Calculated properties

rev-vdW-DF2 gives PbC2O4 in No. 2 (-1% biaxial strain in the (001) plane) an atomic volume of 13.1 Å^3/atom.
r²SCAN gives B2 VRu in No. 221 (-2% biaxial strain in the (001) plane) an atomic volume of 13.2 Å^3/atom. As measured, unstrained VRu (Pm-3m) has a volume of 13.37 Å³/atom (diffraction).
PET-OMat-S (machine-learned potential) gives orthorhombic Ba2LaCu3O7 an atomic volume of 14.2 Å^3/atom.
PW91 predicts that RhNiAl2 in No. 12 has an atomic volume of 13.6 Å^3/atom.
CHGNet 0.3.0 (machine-learned potential) gives AlB5N6 in R3 (at 4 GPa) an atomic volume of 6.6 Å^3/atom.
PET-MAD-S 1.6 (machine-learned potential) gives TiSi4C5 in Imm2 an atomic volume of 10.9 Å^3/atom.
GGA-PBE gives ordered Cd0.5Zn0.5Se in No. 156 an atomic volume of 26.6 Å^3/atom.
PBE+D3(BJ) gives B2NP in No. 156 (at 3 GPa) an atomic volume of 9.3 Å^3/atom.
GGA-PBEsol predicts that AlBN2 in P3m1 (-3% biaxial strain in the (0001) plane) has an atomic volume of 7.7 Å^3/atom.
revPBE predicts that Pt2Si3 in P63/mmc (-2.25% biaxial strain in the (0001) plane) has an atomic volume of 15.9 Å^3/atom.
LDA gives ordered Sn0.5Ge0.25Si0.25 in No. 115 an atomic volume of 27.0 Å^3/atom.
r2SCAN+D3(BJ) gives InB3N2P2 in Cm an atomic volume of 13.1 Å^3/atom.
GGA-PBE gives Bi3Sb5 in No. 160 an atomic volume of 33.9 Å^3/atom.
optB86b-vdW gives rutile TiO2 in No. 136 (+1.5% biaxial strain in the (100) plane) an atomic volume of 10.6 Å^3/atom. When unstrained TiO2 (P42/mnm) is measured, the volume is 10.41 Å³/atom (diffraction).
PET-OMat-S (machine-learned potential) predicts that jacutingaite (Pt2HgSe3) has an atomic volume of 22.2 Å^3/atom. In the lab, Pt2HgSe3 (C2/m) shows a volume of 23.82 Å³/atom (diffraction).
GGA-PBEsol predicts that LuScTaNbO8 in No. 3 (+1.5% biaxial strain in the (010) plane) has an atomic volume of 12.1 Å^3/atom.